DFT results

Neutral interstitial P (P_i) in monoclinic ordered In0.25Al0.75P0.5As0.5 (space group Pm, no. 6) (32-atom cell) was studied in B3PW91 (remark: doubtful: a missing or small moment may come from starting with too little spin, or none), where its calculated largest energy gap near the Fermi level equals 0.730 eV, its calculated occupied-unoccupied gap equals 0.000 eV, its total spin moment ms of the cell equals 0.000 Bohr magnetons and its largest local spin magnetic moment μ_spin equals 0.000 Bohr magnetons. A-type yttrium oxide was studied in HSE06, where its calculated largest energy gap near the Fermi level equals 5.789 eV and its calculated occupied-unoccupied gap equals 5.789 eV. In the lab, Y2O3 (Ia-3) shows a band gap of 5.7 eV. Within HSE06, neutral interstitial F (F_i) in tetragonal PdZnF4 (space group I-4, no. 82) (24-atom cell) is found to have a calculated largest energy gap near the Fermi level of 1.866 eV, a calculated occupied-unoccupied gap of 1.866 eV, a total spin moment ms of the cell of 1 Bohr magnetons and a largest local spin magnetic moment μ_spin of 0.320 Bohr magnetons. trigonal Pb2Bi2Se5 (space group P-3m1, no. 164) was studied in LDA, where its calculated largest energy gap near the Fermi level equals 0.362 eV and its calculated occupied-unoccupied gap equals 0.362 eV. Within PBE0, rhombohedral RbBrCl2 (space group R-3m, no. 166) is found to have a calculated largest energy gap near the Fermi level of 4.390 eV and a calculated occupied-unoccupied gap of 4.390 eV. P replacing Si (PSi) in cubic LiScNiSi (space group F-43m, no. 216) (1 in 8) was studied in HSE06, where its calculated largest energy gap near the Fermi level equals 0.830 eV and its calculated occupied-unoccupied gap equals 0.000 eV. A neutral Li-site vacancy (VLi) (site 2 of 2) in rhombohedral NaLi2BiBr6 (space group R3, no. 146) (40-atom cell) was studied in HSE06, where its calculated largest energy gap near the Fermi level equals 4.157 eV and its calculated occupied-unoccupied gap equals 0.000 eV. Within DD-RSH-CAM, monoclinic ordered Cd0.75Zn0.25Se0.5Te0.5 (space group Pm, no. 6) is found to have a calculated largest energy gap near the Fermi level of 1.721 eV and a calculated occupied-unoccupied gap of 1.721 eV. Within LDA, P replacing Sn (PSn) in tetragonal strontium orthostannate (space group P42/ncm, no. 138) (1 in 4) is found to have a calculated largest energy gap near the Fermi level of 1.687 eV and a calculated occupied-unoccupied gap of 0.000 eV. As measured, undoped Sr2SnO4 (Cmce) has an optical gap of 4.6 eV (roughly, at an unstated temperature, by optical absorption). Br replacing I (BrI) (2-fold site) in a sheet of scandium oxyiodide (12.5% Br) was studied in HSE12, where its calculated largest energy gap near the Fermi level equals 3.457 eV and its calculated occupied-unoccupied gap equals 3.457 eV. Neutral Ca on the As site (CaAs) in hexagonal Ca3AsP2 (space group P-62m, no. 189) (36-atom cell) was studied in r2SCAN+rVV10, where its calculated largest energy gap near the Fermi level equals 0.383 eV and its calculated occupied-unoccupied gap equals 0.000 eV. Neutral vanadium on the Mg site in monoclinic Mg2VO3 (space group C2/m, no. 12) (48-atom cell) was studied in HSE06 (remark: doubtful: the run may have ended in a false, metastable or unconverged electronic or spin state), where its calculated largest energy gap near the Fermi level equals 2.990 eV, its calculated occupied-unoccupied gap equals 2.990 eV and its total spin moment ms of the cell equals 1 Bohr magnetons.